First-principles data

* cubic WSnO4, Ga_Sn, 1/4 substitution: rSCAN calculated largest gap near EF 1.548 eV, calculated highest occupied to lowest unoccupied eigenvalue gap 1.548 eV; vs measured: undoped WSnO4 (β, P213): optical gap = 2.91 eV (powder, microcubes)
* wolframite InTaO4 (P2/c, no. 13): HSE06 calculated largest gap near EF 5.323 eV, calculated highest occupied to lowest unoccupied eigenvalue gap 5.323 eV
* BaNiO3 (P63mc, no. 186): r2SCAN calculated largest gap near EF 1.370 eV, calculated highest occupied to lowest unoccupied eigenvalue gap 1.370 eV
* ordered MoS1.5Se0.5 (R3m, no. 160): r2SCAN0 calculated largest gap near EF 1.321 eV, calculated highest occupied to lowest unoccupied eigenvalue gap 1.321 eV; vs measured: MoS1.5Se0.5 (alloy, P63/mmc): optical gap = 1.79 eV (1 layer, photoluminescence)
* BaPbZr2O6 (Cm): LDA calculated largest gap near EF 3.249 eV, calculated highest occupied to lowest unoccupied eigenvalue gap 3.249 eV
* In2AlAs3 (P21), Si substituting for Al, 1 in 4: HSE06 calculated largest gap near EF 0.725 eV, calculated highest occupied to lowest unoccupied eigenvalue gap 0.000 eV
* HfZrPtS6 (P3m1, no. 156): HISS calculated largest gap near EF 1.577 eV, calculated highest occupied to lowest unoccupied eigenvalue gap 1.577 eV
* Mg2Cd4SeTe5 (Pmm2, no. 25), Li_Mg (site 2 of 2), 1/4 substitution: HSE06 calculated largest gap near EF 1.865 eV, calculated highest occupied to lowest unoccupied eigenvalue gap 0.000 eV
* stannite Cu2ZnGeS4, Bi_Zn, 1/4 substitution: PBEsol calculated largest gap near EF 0.312 eV, calculated highest occupied to lowest unoccupied eigenvalue gap 0.000 eV; vs measured: undoped Cu2ZnGeS4 (stannite, I-42m): band gap = 2.25 eV (300 K, direct)
* Ca2MnWN4 (Pmn21, no. 31), V_N^{0} (site 2 of 3), periodic cell with 32 atoms: r2SCAN+rVV10 calculated largest gap near EF 0.714 eV, calculated highest occupied to lowest unoccupied eigenvalue gap 0.292 eV
* Ca5MgS6 (C2/m, no. 12), V_Ca^{0} (site 1 of 3), periodic cell with 36 atoms: PBEsol (remark: doubtful: the moment doesn't fit the electron count, so bands are partly filled on this k-mesh) calculated largest gap near EF 2.389 eV, calculated highest occupied to lowest unoccupied eigenvalue gap 0.000 eV
* SiO2 (I-42d), Fe substituting for Si, 25% Fe: r2SCAN+rVV10 (remark: doubtful: the cells may differ in a second way, such as a distortion that only some of them made, so their differences needn't come from the stated change) calculated largest gap near EF 2.232 eV, calculated highest occupied to lowest unoccupied eigenvalue gap 0.000 eV; vs measured: undoped SiO2 (α-quartz, P3121): band gap = 8.9 eV
* MgHfO3 (R-3, no. 148), Xe_i^{0}, periodic cell with 70 atoms: HSE06 calculated largest gap near EF 5.280 eV, calculated highest occupied to lowest unoccupied eigenvalue gap 5.280 eV
* SiC (Amm2), neutral C vacancy (next to 4 Si), 48-atom cell: HSE06 calculated largest gap near EF 1.068 eV, calculated highest occupied to lowest unoccupied eigenvalue gap 1.068 eV; vs measured: undoped SiC (4H, P63mc): band gap = 3.2 eV (indirect)
* Sr3Ga3Si2SbO14 (P321, no. 150): N12 calculated largest gap near EF 3.826 eV, calculated highest occupied to lowest unoccupied eigenvalue gap 3.826 eV
* InGa7P5As3 (Cm, no. 8): PBEsol+D3(BJ) calculated largest gap near EF 0.936 eV, calculated highest occupied to lowest unoccupied eigenvalue gap 0.936 eV
* cubic Hf3N4, Ca_Hf, 1/12 substitution: optB88-vdW calculated largest gap near EF 1.326 eV, calculated highest occupied to lowest unoccupied eigenvalue gap 0.000 eV; vs measured: undoped Hf3N4 (cubic Th3P4 type, I-43d): band gap = 1.8 eV (nearly direct; spectroscopy combined with theory, soft X-ray spectroscopy)
* ordered InP0.125As0.875 (Pm, no. 6): B1WC calculated largest gap near EF 0.233 eV, calculated highest occupied to lowest unoccupied eigenvalue gap 0.233 eV
* KTaO3 (C2/m, no. 12), Ge_Ta, 1/6 substitution: r2SCAN calculated largest gap near EF 3.155 eV, calculated highest occupied to lowest unoccupied eigenvalue gap 1.221 eV; vs measured: undoped KTaO3 (perovskite): band gap = 3.5 eV (indirect)
* LuGe2TaO8 (I-4, no. 82), V_Ge^{0} (site 1 of 2), periodic cell with 24 atoms: HSE06 calculated largest gap near EF 2.745 eV, calculated highest occupied to lowest unoccupied eigenvalue gap 2.745 eV, cell spin magnetic moment 4 μB, highest spin moment of any atom 0.784 μB
* InAl5As2Sb4 (P3m1, no. 156), Sn_Sb (site 3 of 4), 1/12 substitution: r2SCAN (remark: doubtful) calculated largest gap near EF 0.290 eV
* CaGe2O5 (Pbam), V substituting for Ge (6-fold site), 1 in 8: TPSSh (remark: doubtful) calculated largest gap near EF 2.417 eV
* CuI2O6 (P21/m, no. 11), V_O^{0} (site 3 of 4), periodic cell with 36 atoms: DD-RSH-CAM (remark: doubtful) calculated largest gap near EF 3.644 eV
* NiCN2 (Cmcm), P substituting for N, 1 in 16: r2SCAN (remark: doubtful) calculated largest gap near EF 0.945 eV
* Bi2Al4O9 (Pbam, no. 55), Ru_Bi, 1/4 substitution: DD-RSH-CAM calculated largest gap near EF 4.303 eV, calculated highest occupied to lowest unoccupied eigenvalue gap 4.303 eV, cell spin magnetic moment 1 μB, highest spin moment of any atom 0.895 μB
* NaMgIrH6 (F-43m, no. 216): PBEsol calculated largest gap near EF 3.318 eV, calculated highest occupied to lowest unoccupied eigenvalue gap 3.318 eV
* In2Ti2O7 (C2/m, no. 12), P_O (2-fold site), 1/21 substitution: HSE06 calculated largest gap near EF 2.216 eV, calculated highest occupied to lowest unoccupied eigenvalue gap 2.216 eV, cell spin magnetic moment 1 μB, highest spin moment of any atom 0.366 μB
* ZnHfN2 (I-42d), S substituting for N, 1 in 16: r2SCAN calculated largest gap near EF 2.265 eV, calculated highest occupied to lowest unoccupied eigenvalue gap 0.000 eV
* PbSe2 (I4/mcm, no. 140), Hf_Pb, 1/8 substitution: HSE06 calculated largest gap near EF 0.549 eV, calculated highest occupied to lowest unoccupied eigenvalue gap 0.000 eV
* orthorhombic LaTaO4: HSE06 calculated largest gap near EF 5.045 eV, calculated highest occupied to lowest unoccupied eigenvalue gap 5.045 eV
* Mg2TiSiN4 (Pmn21, no. 31), O_N (site 1 of 3), 1/16 substitution: SCAN calculated largest gap near EF 2.618 eV, calculated highest occupied to lowest unoccupied eigenvalue gap 0.389 eV
* Ba3MnSn2O9 (P-3m1, no. 164), Bi_Sn, 1/4 substitution: HSE06 (remark: doubtful: the moment doesn't fit the electron count, so bands are partly filled on this k-mesh) calculated largest gap near EF 0.807 eV, calculated highest occupied to lowest unoccupied eigenvalue gap 0.000 eV, cell spin magnetic moment 6.5 μB, highest spin moment of any atom 3.144 μB